Calculated properties

With PBEsol with the coupling to phonons, we obtain for rhombohedral intermetallic Li₃Ga₄ [R3m] a γ of 5.16 mJ/(mol K²). Calculations on triclinic Sb(SO₄)Cl [P1̄] with r2SCAN+rVV10 yield a ΔE_f of -1.4 eV/atom. With DD-r2SCANH, we obtain for rhombohedral potassium sodium magnesium chloride (K₃NaMgCl₆) [R3̄c] a bandgap difference (lowest direct − fundamental, DD-r2SCANH) of 0.07 eV. Calculations on trigonal strontium tin selenide (Sr₂SnSe₃) [P3̄m1] with r2SCAN+rVV10 yield a net spin moment of 0.0 μB/atom. Calculations on rhombohedral Ba₂NdSbO₆ [R3̄] with HSE06 (remark: 4f levels left out) yield a calculated smallest valence-to-conduction band separation at the same k-point of 5.81 eV. Calculations on LaAu3 [Pmmn] with r2SCAN+rVV10 yield a net spin moment of 0.0 μB/atom. Calculations on KI2O5F [Cm] with r²SCAN yield an ε_∞ (r2SCAN) of 3.23. With r2SCAN+rVV10, we obtain for triclinic NaPdPCl₆ [P1̄] a ΔE_f of -1.1 eV/atom. With PBEsol, at 300 K with vibrations, we obtain for tetragonal Cu₆P₂Se [I4/mmm] an atomic volume at room temperature with phonon contributions (PBEsol) of 14.28 Å³/atom. Calculations on Pb2HoSbO6 [P21/c] with r²SCAN yield a ΔE_f of -2.1 eV/atom. With r²SCAN, we obtain for tetragonal intermetallic CdIn₂ [I4/mmm] (wavelength: 4000, thickness: 10) an average 400–700 nm optical absorption per particle volume for a small spherical nanoparticle in water of 3.5 μm² per μm³, an average 700–1350 nm optical absorption per particle volume for a small spherical nanoparticle in water of 1.0 μm² per μm³ and an average interband ε_2 from 800 to 2500 nm of 42.4. With r²SCAN, we obtain for trigonal TeS₂ [P3̄m1] a crystallographic density D_x of 4.10 g/cm³, a formation energy ΔE_cp relative to the most competing phases of 113 meV per atom and an E_coh of 2.61 eV/atom. Calculations on tetragonal thorium gold silicide (ThAuSi) [I4₁md] with linear response in PBEsol yield an electron-phonon mass enhancement parameter λ of 0.70. Calculations on hexagonal Al₄SiC₄ [P6₃mc] with r²SCAN yield a calculated smallest valence-to-conduction band separation at the same k-point of 2.16 eV. Experimentally, it has a smallest direct gap of 3.2 eV (hexagonal wurtzite-type Al4SiC4, phase modulated spectroscopic ellipsometry). Calculations on orthorhombic Ge₂O₃Te [Ima2] with r²SCAN yield a ΔE_f of -1.3 eV/atom. Calculations on cubic intermetallic NaSrTl₂ [Fm3̄m] with PBEsol yield a mean atomic volume of 29 Å³/atom. Calculations on CaZnSi2 [Cmcm] with linear response in PBEsol yield an electron-phonon mass enhancement parameter λ of 0.60. Calculations on trigonal rubidium palladium selenide (RbPd₂Se₃) [P3̄m1] with optB86b-vdW yield a crystallographic density D_x of 5.57 g/cm³ and a formation energy ΔE_cp relative to the most competing phases of 20 meV per atom. With r²SCAN, we obtain for rhombohedral cesium indium molybdenum oxide (CsInMo₂O₈) [R3̄] a crystallographic density D_x of 4.28 g/cm³, a formation energy ΔE_cp relative to the most competing phases of 15 meV per atom and an E_coh of 5.23 eV/atom. With r²SCAN, we obtain for inverse Heusler Fe₂CoGa a crystallographic density D_x of 8.49 g/cm³, a formation energy ΔE_cp relative to the most competing phases of 69 meV per atom, an E_coh of 4.34 eV/atom and a density of states at the Fermi level of 0.69 per eV per atom. Calculations on hexagonal intermetallic BaAuGa [P6̄m2] with r²SCAN yield a highest magnetic moment on any atom of 0.10 μB, a saturation magnetisation μ_0M_s of 0.00 T, a magnitude of the spin polarisation P at the Fermi energy of 0.0 % and an energetic preference for ferromagnetism over the lowest-lying alternative ordering of -15.8 meV per magnetic atom. Calculations on rhombohedral titanium zinc carbide (Ti₂ZnC) [R3̄m] with PBEsol yield a crystallographic density D_x of 5.43 g/cm³ and a density of states at the Fermi level of 0.51 per eV per atom. With r2SCAN+D3, we obtain for PbFCl-type BaHCl a crystallographic density D_x of 4.19 g/cm³ and a formation energy ΔE_cp relative to the most competing phases of -45 meV per atom. When it is measured, the density is 4.15 g/cm³ (PbFCl type). Calculations on hexagonal zinc telluride (ZnTe) [P6₄22] with r2SCAN+rVV10, averaged at 300 K yield a ⟨m_h*⟩ of 0.32 m₀. Experiment gives ZnTe (F-43m) a hole mass of 0.65 m_e (298 K).